Simulation summary

| formula | space group | case | functional | remark | result | lab value |
|---|---|---|---|---|---|---|
| rhombohedral Al$_{7}$PbTl$_{3}$S$_{13}$ | R3c | - | DFT-r2SCAN | - | B$_{0}$ 15 GPa | - |
| trigonal Hf$_{2}$MgN$_{3}$ | P$\bar{3}$m1 | - | DFT-r2SCAN | - | cell volume per atom 11.3 Å^3/atom | - |
| lithium niobite (NbLiO$_{2}$) | - | - | DFT-r2SCAN | - | ε$_{elec}$ from r2SCAN 8.26 | - |
| orthorhombic Pt$_{11}$Ge$_{6}$ | Amm2 | - | DFT-r2SCAN | - | cell volume per atom 16.1 Å^3/atom | - |
| triclinic W$_{2}$Mg$_{3}$O$_{10}$ | P$\bar{1}$ | - | r²SCAN+U | - | G 58 GPa; modulus of elasticity 151 GPa | - |
| trigonal Ga$_{2}$NiSe$_{4}$ | P$\bar{3}$m1 | - | r²SCAN+rVV10 | - | mass density 5.42 g/cm3; E$_{hull}$ (compound itself excluded from the hull) -12 meV per atom; E$_{coh}$ 3.72 eV atom⁻¹ | - |
| Rh2O3 | Ia-3 | - | DFT-r2SCAN | - | E$_{f}$ -0.76 eV atom⁻¹ | Rh2O3 (phase not stated): formation enthalpy -91.5 kcal/mol (298 K) |
| trigonal Pd$_{3}$CuCsSe$_{4}$ | P3m1 | - | a fit to the RPA's screening (on r²SCAN's bands) | - | range-separation parameter μ 1.13 Å⁻¹ | - |
| Ba7Zn2In4Sn6Br2 | R3m | - | r²SCAN+rVV10 | - | B$_{0}$ 33 GPa | - |
| triclinic Mo$_{3}$MgS$_{4}$ | P1 | - | r²SCAN+rVV10 | - | net magnetic moment μ 0.00 μB per atom | - |
| cubic Sn$_{7}$Co$_{16}$Fe$_{8}$B | Fm$\bar{3}$m | - | DFT-PBEsol | - | net magnetic moment μ 1.28 μB per atom | - |
| TlAsF6 | R-3m | - | DFT-r2SCAN | - | calculated minimum direct band gap 5.53 eV | - |
| NaAg3Ge2O6 | P63/mcm | - | DFT-HSE06 | - | calculated minimum direct band gap 1.76 eV; bandgap calculated with spin–orbit coupling (SOC) 1.75 eV | - |
| trigonal Cs$_{3}$VMo$_{2}$S$_{6}$O$_{24}$ | P$\bar{3}$ | - | PBE0 | - | calculated energy band gap 3.00 eV | - |
| In2Cr3O12 | Ia-3d | - | DFT-r2SCAN | - | G 23 GPa; modulus of elasticity 58 GPa | - |
| orthorhombic PtMo$_{2}$Nb$_{2}$Ti$_{3}$B$_{8}$ | Pmmm | - | a learned potential, on a structure that the potential relaxed and DFT didn't | - | MLIP-relaxed volume (no DFT relaxation) 10.44 Å^3/atom; formation energy from a machine-learning potential on its own relaxed structure without DFT relaxation -0.827 eV atom⁻¹; energy relative to competing phases from a machine-learning potential, on a geometry optimized with the potential but not with DFT 33 meV per atom | - |
| monoclinic Hg$_{2}$S$_{3}$O$_{4}$ | C2 | - | DFT-HSE06 | - | calculated minimum direct band gap 3.42 eV | - |
| spinel Ga$_{2}$CdO$_{4}$ | - | hydrogen interstitial | a hydrogen-like model (on r²SCAN's band mass) | a hydrogen-like estimate | donor level below the CBM 0.03 eV; deepest defect level measured from the nearest band edge 0.03 eV | - |
| monoclinic Ga$_{18}$In$_{17}$MnAs$_{35}$Te | Pm | - | r²SCAN+rVV10 | - | net magnetic moment μ 0.00 μB per atom | - |
| cubic Fe$_{3}$ZnN$_{4}$ | P$\bar{4}$3m | - | DFT-r2SCAN | - | largest atom-resolved magnetic moment 3.09 μB; magnetic polarization J 0.00 T; magnitude of the spin polarisation of the Fermi-level density of states 0.00 %; lowest energy among non-FM spin configurations, referenced to FM -330 meV per magnetic atom | - |
| monoclinic MoOF$_{4}$ | P2$_{1}$/c | - | r²SCAN+rVV10 | - | mass density 3.71 g/cm3; E$_{hull}$ (compound itself excluded from the hull) -36 meV per atom; E$_{coh}$ 4.70 eV atom⁻¹ | - |
| tetragonal ReNb$_{2}$ | I4/mmm | - | DFT-r2SCAN | - | G 111 GPa; modulus of elasticity 289 GPa | - |
| Ti2V4O13 | C2/m | - | DFT-r2SCAN | - | E$_{f}$ -2.79 eV atom⁻¹ | - |
| orthorhombic CoB | Cmcm | (010) face | DFT-r2SCAN | - | surface energy per unit area 2.60 J/m2 | - |
| Sr4Hf3Si(BO3)8 | P-1 | - | r²SCAN+rVV10 | - | B$_{0}$ 121 GPa | - |
| TaIr7 | P-3m1 | no spin | DFT-r2SCAN | - | cell volume per atom 14.5 Å^3/atom | - |
| tetragonal BeZnTe$_{2}$ | P$\bar{4}$m2 | - | r²SCAN+rVV10 | - | B$_{0}$ 57 GPa | - |
| trigonal Sr$_{2}$SbAs$_{3}$O$_{12}$ | P$\bar{3}$1m | - | DFT-HSE06 | - | E$_{f}$ -1.84 eV atom⁻¹ | - |
| CaTe | P63/mmc | - | DFT-HSE06 | - | calculated minimum direct band gap 3.18 eV; bandgap calculated with spin–orbit coupling (SOC) 2.68 eV | CaTe (Fm-3m): optical gap 4.1 eV |
| hexagonal AlSc$_{4}$N$_{3}$ | P6$_{3}$/mmc | (10$\bar{1}$1) face | DFT-r2SCAN | - | surface energy per unit area 1.63 J/m2 | - |
| hexagonal Sn$_{2}$Ir$_{3}$Sc | P6/mmm | - | DFT-r2SCAN | - | net magnetic moment μ 0.00 μB per atom | - |
| cubic CdPd$_{2}$Sc | Fm$\bar{3}$m | - | DFT-r2SCAN | - | G 25 GPa; modulus of elasticity 71 GPa | - |